Q: What does PBEsol give for SrB2C2 [I4/mcm]?
A: The V/N is 12 A^3/atom.

Task: estimate the r2SCAN result for Ba2SrGa2 [P-3m1].
Answer: V/N 38 A^3/atom

Q: What does PET-OMat-S (machine-learned potential) give for VW2Mo5 [I4/mmm]?
A: The V/N is 16 A^3/atom.

Q: What does r2SCAN+D3(BJ) give for KLuSe2 [P-3m1]?
A: The V/N is 28 A^3/atom.

Q: What does r2SCAN+rVV10 give for ZrW2S5Se [Cm] (at 3 GPa)?
A: The V/N is 19 A^3/atom.

Task: estimate the r2SCAN result for ordered ZnSe0.5Te0.5 [R-3m].
Answer: V/N 21 A^3/atom

Task: estimate the B3PW91 result for cubic antiperovskite Ca3GeO.
Answer: V/N 21 A^3/atom
Measurements on it find a volume of 21.14 Å³/atom (diffraction).

Task: estimate the r2SCAN+rVV10 result for SrCoIn2 [Cmcm].
Answer: V/N 23 A^3/atom

Q: What does HSE06 give for In6BiSb2Te2Se [C2/m]?
A: The V/N is 28 A^3/atom.

Q: What does r2SCAN+D3(BJ)-ATM give for Zr2Ta2Au [I4/mmm]?
A: The V/N is 19 A^3/atom.

Task: estimate the PET-OMAD-S (machine-learned potential) result for TaNb2Mo2Rh [I4mm] (at 4 GPa).
Answer: V/N 16 A^3/atom

Q: What does r2SCAN give for HfTiN2O [I4mm]?
A: The V/N is 16 A^3/atom.

Q: What does HISS give for FeIr7 [Fm-3m] (at 20 GPa) (remark: not the ground state)?
A: The V/N is 13 A^3/atom.

Task: estimate the PBEsol result for MgHg5Se4Te2 [P3m1] (+1% biaxial strain in the (0001) plane).
Answer: V/N 31 A^3/atom

Task: estimate the HSE06 result for HfPtNi2 [P4/mmm].
Answer: V/N 14 A^3/atom

Q: What does HSE06 give for MgPdAgIn [F-43m]?
A: The V/N is 18 A^3/atom.